First-principles data

Q: What does r2SCAN+D3(BJ) give for Ga4TeS3 (P3m1, trigonal)?
A: The computed width of the largest electronic gap close to E_F is 0.595 eV and the computed HOMO-LUMO gap is 0.595 eV.

Q: What does LDA give for a neutral Zn-on-Cd antisite defect (site 1 of 2) in MgCd2Zn3Se6 (Cm, monoclinic) (36-atom cell)?
A: The computed width of the largest electronic gap close to E_F is 0.844 eV and the computed HOMO-LUMO gap is 0.844 eV.

Task: estimate the HSE06 result for ZrTiGe2O8 (P2, monoclinic).
Answer: computed width of the largest electronic gap close to E_F 4.386 eV and computed HOMO-LUMO gap 4.386 eV

Task: estimate the r2SCAN+D3(BJ) result for ScIn4GaN6 (Cm, monoclinic).
Answer: computed width of the largest electronic gap close to E_F 0.945 eV and computed HOMO-LUMO gap 0.945 eV

Q: What does vdW-DF2 give for Rb2KYF6 (P21/c)?
A: The computed width of the largest electronic gap close to E_F is 6.236 eV and the computed HOMO-LUMO gap is 6.236 eV.

Task: estimate the HSEsol result for Mg8O2AsS5 (Cm, monoclinic) (far pair).
Answer: computed width of the largest electronic gap close to E_F 1.411 eV, computed HOMO-LUMO gap 1.082 eV, total spin moment m_s of the cell 2 μ_B and maximum site-projected spin moment 0.465 μ_B

Task: estimate the HISS result for a neutral Ga-on-In antisite (site 2 of 2) in In2GaAs3 (P21) (24-atom cell).
Answer: computed width of the largest electronic gap close to E_F 0.822 eV and computed HOMO-LUMO gap 0.822 eV

Q: What does HSE06 give for a neutral N interstitial in Ga6AlN7 (Cm, monoclinic) (28-atom cell)?
A: The computed width of the largest electronic gap close to E_F is 2.127 eV, the computed HOMO-LUMO gap is 2.127 eV, the total spin moment m_s of the cell is 1 μ_B and the maximum site-projected spin moment is 0.387 μ_B.

Task: estimate the HSE06 result for a two-dimensional (2D) nanosheet of BiIn2SbTe6.
Answer: computed width of the largest electronic gap close to E_F 0.705 eV and computed HOMO-LUMO gap 0.705 eV

Task: estimate the r2SCANh result for Bi at the Nb position in ferroelectric lithium niobate (R3c, rhombohedral) (1 in 8).
Answer: computed width of the largest electronic gap close to E_F 3.247 eV and computed HOMO-LUMO gap 3.247 eV
Experimentally, undoped LiNbO3 (R3c) has a band gap of 4.0 eV (approximate value).

Q: What does HSE06 give for Nb3Ni5Sb5 (C2, monoclinic)?
A: The computed width of the largest electronic gap close to E_F is 0.708 eV and the computed HOMO-LUMO gap is 0.708 eV.

Task: estimate the CAM-B3LYP+SOC result for As at the N position (site 1 of 4) in In6GaN7 (I-4m2, tetragonal) (7.14% As).
Answer: computed width of the largest electronic gap close to E_F 2.748 eV and computed HOMO-LUMO gap 2.748 eV

Q: What does DD-r2SCANH give for Ta2O5 (Cmmm)?
A: The computed width of the largest electronic gap close to E_F is 4.287 eV and the computed HOMO-LUMO gap is 4.287 eV.
As measured, Ta2O5 (phase not stated) has a band gap of 4.0 eV.

Task: estimate the PBEsol result for Co substituting for Si in Mg2SiO4 (Fd-3m) (1 in 8).
Answer: computed width of the largest electronic gap close to E_F 2.558 eV and computed HOMO-LUMO gap 1.058 eV
In experiments on undoped Mg2SiO4 (forsterite, Pnma), the band gap is 7.8 eV.

Task: estimate the DD-r2SCANH result for Si at the O position in rutile tin dioxide (1 in 16).
Answer: computed width of the largest electronic gap close to E_F 1.857 eV and computed HOMO-LUMO gap 1.724 eV
In experiments on undoped SnO2 (P42/mnm), the band gap is 3.47 eV (298 K).

Task: estimate the mBJ result for BaCuO6I (P312, trigonal).
Answer: computed width of the largest electronic gap close to E_F 2.704 eV and computed HOMO-LUMO gap 2.278 eV

Q: What does HSE12 give for Se at the Cl position (next to 1 V) in K2VCl3F (Immm, orthorhombic) (1 in 15) (remark: not the ground state)?
A: The computed width of the largest electronic gap close to E_F is 2.659 eV, the computed HOMO-LUMO gap is 2.659 eV, the total spin moment m_s of the cell is 14 μ_B and the maximum site-projected spin moment is 2.405 μ_B.

Q: What does DD-r2SCANH give for S substituting for Br (site 2 of 2) in Cs4HClBr2 (P2/m) (1 in 8) (remark: doubtful)?
A: The computed width of the largest electronic gap close to E_F is 3.409 eV.

Task: estimate the HSE06 result for a neutral Ti monovacancy in titanium disulfide (I4/m, tetragonal) (36-atom cell).
Answer: computed width of the largest electronic gap close to E_F 1.425 eV and computed HOMO-LUMO gap 1.425 eV
In experiments on undoped TiS2 (C6 (CdI2 type), P-3m1), the optical gap is 0.7 eV (298 K, near-stoichiometric, slightly Ti-rich).

Q: What does r2SCAN+rVV10 give for Ir substituting for Sn in α-SnS (Pnma) (1 in 16)?
A: The computed width of the largest electronic gap close to E_F is 0.433 eV and the computed HOMO-LUMO gap is 0.433 eV.
Measurements on undoped SnS (Pnma) find a band gap of 1.1 eV.

Q: What does r2SCAN+rVV10 give for Cr at the Mn position in MnBiVO5 (P1, triclinic) (1 in 4) (remark: doubtful)?
A: The computed width of the largest electronic gap close to E_F is 1.122 eV.
In the lab, undoped MnBiVO5 (P-1) shows a band gap of 1.8 eV (powder, diffuse reflectance).

Task: estimate the r2SCAN+SOC result for Y at the La position in rhombohedral lanthanum cobaltite (1 in 8).
Answer: computed width of the largest electronic gap close to E_F 0.576 eV and computed HOMO-LUMO gap 0.576 eV
Experimentally, undoped LaCoO3 (rhombohedral distorted perovskite, R-3c) has a band gap of 0.6 eV.

Q: What does HSE06 give for TiSi2-type RuAl2 (remark: doubtful: the step to a band edge, which was taken from another method's bands, may not hold here)?
A: The computed width of the largest electronic gap close to E_F is 0.609 eV and the computed HOMO-LUMO gap is 0.609 eV.
Experiment gives it a band gap of 0.3 eV (polycrystal, 95% dense, Arrhenius fit of resistivity above 500 K).

Task: estimate the r2SCAN+D3(BJ) result for Zn at the Cd position (3-fold site) in Cd2InSbO6 (R3, rhombohedral) (1 in 6).
Answer: computed width of the largest electronic gap close to E_F 1.406 eV and computed HOMO-LUMO gap 1.406 eV